DFT results

Formula	Space group	Case	Method	Remark	Result	lab value
L10 CuNi	P4/mmm	-	PBEsol	without LO-TO splitting	highest Γ-point phonon frequency 291 1/cm	-
otavite (CCdO3)	-	-	PBEsol	doubtful	mean κ_lat (T = 300 K) 4.323 W/m·K; average lattice thermal conductivity of the isotopically pure crystal at 300 K 4.362 W/m·K	-
α-GaN	-	(0001) in-plane biaxial strain of -0.75%	PBEsol	-	volume per atom 11.2 Å³ per atom	unstrained GaN (P63mc): volume 11.52 Å³/atom (diffraction)
Na2Zn	I4/mcm	cell parameters taken from Na2Au	PBEsol	-	c-axis resistivity scaling figure of merit (ρ0λ) 7.747 10⁻¹⁶ Ω m²	-